crystal, space group, system, functional, remark, result, observed
Ti4Cr2CN, P-3m1, -, PBE, -, density of states within about 0.4 eV of the Fermi level 0.792 states/eV per atom; spin polarisation near the Fermi level 3.92 %; largest spin moment on one atom 2.248 μB, -
SnC2Si2, Cm, -, LDA, -, density of states within about 0.4 eV of the Fermi level 0.228 states/eV per atom, -
AlBN2, P3m1, "neutral B vacancy, -1% biaxial strain in the (0001) plane, 36-atom supercell", r²SCAN, -, largest spin moment on one atom 0.487 μB, -
wurtzite InAs, P63mc, "(10-10) surface, 7.4 Å film", PBEsol, -, ionization potential 4.93 eV, InAs (F-43m): ionisation energy 5.3 eV (photoemission threshold)
VMnN, I41md, -, PET-OMat-S (machine-learned potential), -, shear modulus (Hill average) 77.14 GPa; Young's modulus (Hill average) 187.0 GPa; elastic constant C11 354.3 GPa; elastic constant C12 63.23 GPa; elastic constant C13 32.31 GPa; elastic constant C33 129.8 GPa, -
Cs2SiCl2F4, I4/mmm, -, r²SCAN, -, density 3.621 g/cm³; mean distance to the nearest neighbour 2.177 Å; lattice constant a 6.944 Å; lattice constant c 8.386 Å; mean distance from F to its nearest neighbour 1.685 Å; mean distance from Cl to its nearest neighbour 2.266 Å, -
NbSeTe, P63mc, -, PBE+D3(BJ), -, lattice constant a 3.511 Å; lattice constant c 13.10 Å; density 7.110 g/cm³; mean distance to the nearest neighbour 2.654 Å; mean spacing of the layers 6.551 Å, -
Ge, P43212, -, Tersoff (force field), -, volume 21.8 Å³/atom, volume 20.45 Å³/atom (diffraction)
Cd3Hg2S4Se, R3m, -, MACE-MPA-0+D3(BJ) (machine-learned potential), -, bulk modulus 54 GPa, -
Mo3ReS8, Pmm2, "neutral Mo vacancy (site 2 of 3), 24 atoms per supercell", PBE+D3(BJ), -, density of states within about 0.4 eV of the Fermi level 0.371 states/eV per atom, -
Ag4WO4, I4/mmm, -, PET-OMat-S (machine-learned potential), -, volume 14.7 Å³/atom, -
(11-20)-oriented WC-type NbN surface, -, 4.4 Å thin film, r²SCAN+rVV10, doubtful: it includes the strain energy of another functional's geometry, surface energy 3.52 J/m2, -